Computed values

formula; space group; system; theory; result; experimental value
Hf2MnS4; C2/m; -; r²SCAN; net spin moment 0.58 μB/atom; -
trigonal ordered Sn0.5Ge0.4375Si0.0625; P3m1; (11-20) in-plane biaxial strain of +0.5%; r²SCAN; "lattice constant a 4.326 Å; c-axis lattice parameter 28.63 Å; calculated density 5.340 g/cc; average distance from each atom to its closest neighbor 2.609 Å; shortest Si–neighbor distance in the first coordination shell 2.608 Å; longest Si–neighbour distance in the first coordination sphere 2.638 Å"; -
monoclinic ordered Cd0.6Zn0.4Te; Cm; -; HSE; theoretical band gap 1.83 eV; Cd0.6Zn0.4Te (alloy, F-43m): band gap = 1.84 eV (film, 4.5 K, exciton photoluminescence plus binding energy)
triclinic C4H8N3O4P; P1; at 1.5 GPa; MN12-SX; theoretical minimum direct band gap 4.619 eV; -
tetragonal Ti4FePd3; P4/mmm; -; EAM (force field); "isotropic shear modulus μ (Hill approximation) 34.80 GPa; Hill-averaged Young's modulus 95.45 GPa; single-crystal elastic constant C11 181.4 GPa; single-crystal elastic constant C12 76.31 GPa; single-crystal elastic constant C13 116.3 GPa; single-crystal elastic constant C33 133.6 GPa"; -
monoclinic CdGeCl4; C2/m; lattice parameters set to CdGeBr4 values; GW (G0W0 from HSE06); theoretical minimum direct band gap 5.501 eV; -
PbSnS3; P4/mbm; -; MACE-MPA-0 (machine-learned potential); "isotropic shear modulus μ (Hill approximation) 15.91 GPa; Hill-averaged Young's modulus 43.56 GPa; single-crystal elastic constant C11 67.25 GPa; single-crystal elastic constant C12 59.28 GPa; single-crystal elastic constant C13 36.65 GPa; single-crystal elastic constant C33 98.88 GPa"; -
rhombohedral MgAlAsSe; R3m; -; GGA-PBEsol; formation enthalpy -0.78 eV/atom; -